First-principles data

Sr2YN2 (R-3m)
functional: GGA-PBEsol
theoretical band gap: 0.00 eV

C15 YFe₂
functional: GGA-PBE
theoretical band gap: 0.00 eV

tetragonal RbGa₃ (I-4m2)
functional: r²SCAN
theoretical band gap: 0.43 eV

orthorhombic Li₂HPO₄ (Pnma)
functional: HSE
theoretical band gap: 7.14 eV

monoclinic MgBe₂Cl₆ (C2/m)
functional: HSE
theoretical band gap: 6.40 eV

rhombohedral CsPbCl₃ (R-3c)
functional: HSE
theoretical band gap: 2.92 eV

YSc2Se3Cl3 (Pmmn)
functional: r²SCAN+rVV10
theoretical band gap: 2.01 eV

hexagonal NbBeB (P6₃/mmc)
functional: r²SCAN
theoretical band gap: 0.00 eV

orthorhombic K₂Sr₂OI₄ (Ibam)
functional: G0W0 with spin-orbit coupling
theoretical band gap: 4.86 eV

hexagonal K₂Si₂O₅ (P6₃)
functional: HSE
theoretical band gap: 6.06 eV

rhombohedral NaInO₂ (R-3m)
functional: HSE
theoretical band gap: 3.65 eV
measured: band gap = 3.9 eV (powder)

rhombohedral Bi₂MgI₂ (R-3m)
functional: r²SCAN+rVV10
theoretical band gap: 0.00 eV

tetragonal K₆BaS₄ (P4₂/nmc)
functional: r²SCAN
theoretical band gap: 2.70 eV

monoclinic Cs₂AgGeCl₅ (Cm)
functional: DD-r²SCANH with spin-orbit coupling
theoretical band gap: 3.46 eV

rhombohedral (H₃O)Ge₂HBr₂ (R3m), start: r²SCAN
functional: GW (G0W0@r²SCAN)
theoretical band gap: 1.38 eV

monoclinic K₃Ca₂SbO₆ (C2/m)
functional: HSE
theoretical band gap: 4.51 eV

orthorhombic Hg₄ZrCl₅ (Cmmm)
functional: r²SCAN+rVV10
theoretical band gap: 0.00 eV

rhombohedral K₄BeP₂ (R-3m)
functional: HSE
theoretical band gap: 1.82 eV

orthorhombic ZrIBr (Pnma)
functional: HSE
theoretical band gap: 0.92 eV

orthorhombic BaPb₂F₆ (Immm)
functional: HSE
theoretical band gap: 5.85 eV

orthorhombic Ga₅Sn₂As₇I₂ (Imm2)
functional: HSE
theoretical band gap: 1.62 eV

tetragonal (PCl₄)(SeCl₅) (P4/nmm)
functional: HSE
theoretical band gap: 1.53 eV

tetragonal LiRaCl₃ (P4/mbm)
functional: HSE
theoretical band gap: 5.99 eV

hexagonal YPO₄
functional: HSE
theoretical band gap: 7.26 eV
measured: YPO4 (I41/amd): optical gap = 8.55 eV (powder, 7 K, exciton peak in VUV luminescence excitation spectrum)